According to GW (G0W0@PBE), GaN (P6₃/mmc) has a calculated energy band gap of 2.4 eV. Experimentally, GaN (P63mc) has a band gap of 3.39 eV (bulk).

According to PET-OMat-S (machine-learned potential), Cs₂LiBiI₆ (P4/mmm) has a lowest zone-center optical phonon frequency (negative if imaginary) of -52.98 cm-1.

According to GGA-PBE, D019 MoCo₃ (P6₃/mmc) has a cell volume per atom of 12 Å3/atom. Experimentally, it has a volume of 11.69 Å³/atom (diffraction).

At the GGA-PBE level, LaCl₃ (P6₃/m) (in the LaBr₃ lattice) shows a lowest zone-center optical phonon frequency (negative if imaginary) of 44.42 cm-1, an average high-frequency dielectric constant of 3.382, a direction-averaged n(0) of 1.839 and an optical birefringence (extraordinary minus ordinary) of 0.138. In the lab, unstrained LaCl3 (hexagonal, P63/m) shows an electronic permittivity of 3.71 (single crystal, in the basal plane, IR reststrahlen reflection fit) and a refractive index of 1.9.

At the GGA-PBEsol level, PbPdCo₂O₄ (P2/m) (uniaxial [010] strain of +0.75%) shows a distance from oxygen to the furthest atom in its first coordination sphere of 2.174 Å and a mean transverse normal strain of -0.190 %.

According to PBE0@PBE, HfSn3S8 (R-3m) (+1.5% biaxial strain in the (0001) plane) has a calculated energy band gap of 2.3 eV.

At the DFT-LDA level, HgTe (F-43m) (remark: without LO-TO splitting) shows an ω_max(Γ) of 119 cm-1. Experimentally, HgTe (zinc blende, F-43m) has a highest zone-centre phonon of 116 cm⁻¹ (film, 1.5 K, resonant Raman scattering).

At the r2SCAN meta-GGA level, NaV₂O₅ (Cmcm) shows a formation energy of -2.6 eV atom⁻¹.

According to GGA-PBEsol, ThCr2Si2-type LaCo₂P₂ (I4/mmm) has a DOS at EF of 0.761 states/eV per atom, a spin polarization near the Fermi level of 46.26 % and a largest on-site spin moment of 0.374 μB. When it is measured, the ordered moment is 0.44 μB (tetragonal ThCr2Si2-type, for Co, neutron powder diffraction).

At the HSE06@PBE level, CdSnO₂ (P4mm) (external pressure of 1 GPa) shows a calculated lowest direct band-gap energy E_dir of 1.530 eV.

According to SevenNet-l3i5 (machine-learned potential), Ag₄In (P6̄m2) has a G_Hill of 12.37 GPa, an aggregate Young's modulus Y (VRH) of 35.13 GPa, an elastic tensor component C11 of 90.76 GPa, an elastic tensor component C12 of 72.35 GPa, an elastic tensor component C13 of 58.61 GPa and an elastic tensor component C33 of 95.48 GPa.

At the GGA-PBEsol level, KYSn₂O₆ (I4̄2m) shows a density of 5.992 g/cm³, a nearest-neighbor distance averaged over all atoms of 2.151 Å, a lattice constant a of 5.570 Å, a length of lattice vector c of 8.245 Å and a mean distance d_avg of the 12 nearest atoms from the K site of 2.869 Å.

At the GGA-PBE level, YbReMnSb₂ (P3m1) (external pressure of 1 GPa) (remark: 4f moments left out) shows a net magnetization of 0.5 μB per atom.

At the MACE-MPA-0 (machine-learned potential) level, TiGeSi (F222) ((001) in-plane biaxial strain of +0.5%) shows a strain energy Es of 0.663 meV atom⁻¹ and a mean in-plane normal stress in the tension-positive convention of 1.401 GPa.

At the MACE-MPA-0 (machine-learned potential) level, Fe4PtNi3 (Cmmm) (remark: without LO-TO splitting) shows an ω_max(Γ) of 271 cm-1.

According to DFT-LDA, ScGaAlInO6 (R3) (-1.5% uniaxial strain along [0001]) has a lowest zone-center optical phonon frequency (negative if imaginary) of 153.5 cm-1.

According to GGA-PBE, Ca₂Sc₂CAs₂ (P6̄m2) (uniaxial [0001] strain of +3.6%) has a cell volume per atom of 24 Å3/atom.

At the SevenNet-0 (machine-learned potential) level, KYCo2O6 (P4/mmm) shows a cell volume per atom of 11 Å3/atom.

According to GGA-PBE, NbTi₃O₈ (C222) (ε_biax = +1% in the (001) plane, all other strains zero) has a nearest-neighbor distance averaged over all atoms of 1.982 Å, a shortest O–X distance (X in the first shell) of 1.960 Å and a distance from oxygen to the furthest atom in its first coordination sphere of 2.027 Å.

According to PET-OMAD-S (machine-learned potential), W₄Ag (I4/m) has a formation energy of 0.4 eV atom⁻¹.

At the GGA-PBE level, Sm₂Mn₃Ir₉ (Cmcm) shows a formation energy of -0.3 eV atom⁻¹.

According to GGA-PBEsol, AgCu₂I₃ (I4̄m2) has a lattice constant a of 4.268 Å, a length of lattice vector c of 18.66 Å, a density of 6.016 g/cm³ and a nearest-neighbor distance averaged over all atoms of 2.610 Å.

According to PBE+U, Li₂CdV₂O₇ (I4/mmm) has a largest on-site spin moment of 0.000 μB.

At the r2SCAN meta-GGA level, YHF (F4̄3m) (external pressure of 12 GPa) shows a lowest zone-center optical phonon frequency (negative if imaginary) of 365.0 cm-1.